Calculated properties

Compound, Symmetry, System, expt., Method, Remark, Result
TaAs2, I4/mmm, -, -, DFT (PBEsol), -, ab-plane electron-phonon resistivity at 300 K 13.18 uOhm cm; phonon contribution to the c-axis resistivity at 300 K 13.71 uOhm cm; EPC constant λ 0.762; electronic MFP λe (T = 300 K) 6.422 nm
D022 TiAl3, -, -, "TiAl3 (I4/mmm): resistivity 20 μΩ cm (film, approximate value)", DFT (PBEsol), -, ab-plane electron-phonon resistivity at 300 K 9.653 uOhm cm; phonon contribution to the c-axis resistivity at 300 K 10.46 uOhm cm; EPC constant λ 0.160; electronic MFP λe (T = 300 K) 15.42 nm
RuCu, P-6m2, -, -, DFT (r2SCAN), -, ab-plane electron-phonon resistivity at 300 K 15.09 uOhm cm; phonon contribution to the c-axis resistivity at 300 K 20.80 uOhm cm; EPC constant λ 0.730; electronic MFP λe (T = 300 K) 3.441 nm
white tin (Sn), -, -, "resistivity 9.01 μΩ cm (in the basal plane, at 273 K, on a single crystal), resistivity 13.3 μΩ cm (tetragonal, along c, 298 K), electron–phonon coupling constant 0.72 (tunnelling)", DFT (PBEsol), -, ab-plane electron-phonon resistivity at 300 K 8.638 uOhm cm; phonon contribution to the c-axis resistivity at 300 K 14.05 uOhm cm; EPC constant λ 0.786; electronic MFP λe (T = 300 K) 9.091 nm
β-LiAl, Fd-3m, -3% uniaxial strain parallel to [111], "unstrained LiAl (Fd-3m): resistivity 21 μΩ cm (295 K), resistivity 27 μΩ cm (295 K)", DFT (PBEsol), -, ab-plane electron-phonon resistivity at 300 K 24.78 uOhm cm; phonon contribution to the c-axis resistivity at 300 K 31.70 uOhm cm; EPC constant λ 0.263; electronic MFP λe (T = 300 K) 15.97 nm
rutile-type RhO2, -, under 3 GPa, "RhO2 (P42/mnm): resistivity 80 μΩ cm (film, 295 K)", DFT (PBEsol), -, ab-plane electron-phonon resistivity at 300 K 9.097 uOhm cm; phonon contribution to the c-axis resistivity at 300 K 12.02 uOhm cm; EPC constant λ 0.171; electronic MFP λe (T = 300 K) 12.28 nm
IrAg, P-6m2, constrained to the IrCu lattice, -, DFT (r2SCAN), doubtful, ab-plane electron-phonon resistivity at 300 K 13.39 uOhm cm; EPC constant λ 0.403
purple plague (AuAl2), Fm-3m, +1% isotropic strain within the (001) plane, "unstrained AuAl2 (Fm-3m): resistivity 8 μΩ cm; unstrained AuAl2 (face-centred cubic, Fm-3m): resistivity 7.9 μΩ cm", DFT (PBEsol), -, ab-plane electron-phonon resistivity at 300 K 5.870 uOhm cm; phonon contribution to the c-axis resistivity at 300 K 6.043 uOhm cm; EPC constant λ 0.334; electronic MFP λe (T = 300 K) 18.41 nm
hexagonal NiSb, -, -, -, DFT (PBEsol), -, ab-plane electron-phonon resistivity at 300 K 8.156 uOhm cm; phonon contribution to the c-axis resistivity at 300 K 10.49 uOhm cm; EPC constant λ 0.292; electronic MFP λe (T = 300 K) 11.95 nm
rock-salt LaS, Fm-3m, +2% biaxial strain in the (001) plane, "unstrained LaS (NaCl type, Fm-3m): resistivity 30 μΩ cm; unstrained LaS (cubic, Fm-3m): resistivity 25 μΩ cm", DFT (r2SCAN), -, ab-plane electron-phonon resistivity at 300 K 21.67 uOhm cm; phonon contribution to the c-axis resistivity at 300 K 18.13 uOhm cm; EPC constant λ 0.464; electronic MFP λe (T = 300 K) 5.988 nm
fcc Pd, -, "biaxially strained by +2.25% in the (001) plane, cell otherwise fixed", "unstrained Pd (Fm-3m): resistivity 11 μΩ cm (293 K); unstrained Pd (fcc, Fm-3m): resistivity 10.5 μΩ cm (273 K, conductivity)", DFT (PBEsol), -, ab-plane electron-phonon resistivity at 300 K 9.944 uOhm cm; phonon contribution to the c-axis resistivity at 300 K 10.25 uOhm cm; EPC constant λ 0.380; electronic MFP λe (T = 300 K) 6.534 nm
YTiGe, P4/nmm, -, -, DFT (PBEsol), -, ab-plane electron-phonon resistivity at 300 K 46.52 uOhm cm; phonon contribution to the c-axis resistivity at 300 K 136.0 uOhm cm; EPC constant λ 0.328; electronic MFP λe (T = 300 K) 3.435 nm
ZrInN2, P4/nmm, superlattice with a 2 + 2 repeat, -, DFT (PBEsol), -, ab-plane electron-phonon resistivity at 300 K 19.56 uOhm cm; phonon contribution to the c-axis resistivity at 300 K 106.7 uOhm cm; EPC constant λ 0.561; electronic MFP λe (T = 300 K) 12.23 nm
delta-Ni2Al3, -, -, -, DFT (PBEsol), -, ab-plane electron-phonon resistivity at 300 K 4.674 uOhm cm; phonon contribution to the c-axis resistivity at 300 K 6.630 uOhm cm; EPC constant λ 0.137; electronic MFP λe (T = 300 K) 28.66 nm
TiWAlC, P63mc, on the lattice of TiWRuC, -, DFT (PBEsol), -, ab-plane electron-phonon resistivity at 300 K 14.50 uOhm cm; phonon contribution to the c-axis resistivity at 300 K 72.27 uOhm cm; EPC constant λ 0.349; electronic MFP λe (T = 300 K) 8.005 nm
BaAlSi, P-6m2, -, -, DFT (PBEsol), doubtful, ab-plane electron-phonon resistivity at 300 K 55.58 uOhm cm; phonon contribution to the c-axis resistivity at 300 K 202.2 uOhm cm; EPC constant λ 0.766
Zr3MoAl2N2, P3m1, constrained to the Ti3MoAl2N2 lattice, -, DFT (PBEsol), -, ab-plane electron-phonon resistivity at 300 K 18.75 uOhm cm; phonon contribution to the c-axis resistivity at 300 K 190.8 uOhm cm; EPC constant λ 0.285; electronic MFP λe (T = 300 K) 8.076 nm